DFT results

crystal  symmetry  case  lab value  method  result
hexagonal-diamond Ge  P63/mmc  -  Ge (4-coordinated, Fd-3m): bulk modulus = 75 GPa  GFN1-xTB (tight binding)  incompressibility 70 GPa
Na5LiSe6  P-62m  at 6 GPa  -  PET-MAD-S 1.6 (machine-learned potential)  V/N 21.1 Å^3/atom
Re2RuPtSi2  #31  (010)-plane biaxial strain: -0.8%  -  MACE-MPA-0 (machine-learned potential)  V/N 13.8 Å^3/atom
ZnSiO3  #8  (001)-plane biaxial strain: +2%  unstrained ZnSiO3 (C2/c): volume = 11.05 Å³/atom (diffraction)  GGA-PBEsol  V/N 10.2 Å^3/atom
Mg3Zn5O8  #156  +3% [11-20]/[0001] shear strain  -  rigid-ion Morse (force field)  energy relative to the unstrained structure 1.362 meV per atom; shear stress component 1.234 GPa
Al2PAs  P3m1  +2% biaxial strain in the (0001) plane  -  GGA-PBE  energy relative to the unstrained structure 8.941 meV per atom; average in-plane stress (tensile positive) 3.178 GPa
Mn3FeNi4  #123  -  -  PET-OMat-S (machine-learned potential)  E_form -0.03 eV/atom
La3YO6  Pm  -1% biaxial strain in the (001) plane  -  r²SCAN  electron band mass 1.23 mₑ
VCuO4  #74  +1% axial strain in the [001] direction  -  GGA-PBE  V/N 12.0 Å^3/atom
Be2Zn3S3Se2  #160  -  -  MACE-MPA-0+D3(BJ) (machine-learned potential)  modulus of rigidity (Hill average) 34.67 GPa; E_VRH 90.69 GPa; C11 126.4 GPa; C12 61.44 GPa; C13 43.69 GPa; C33 158.6 GPa
NbReS2Se2  R3m  -  -  PBE+D3(BJ)  density of states within about 0.2 eV of the Fermi energy 0.575 states/eV per atom
Ga3AlSb2As2  #115  -  -  GGA-PBEsol  V/N 25.8 Å^3/atom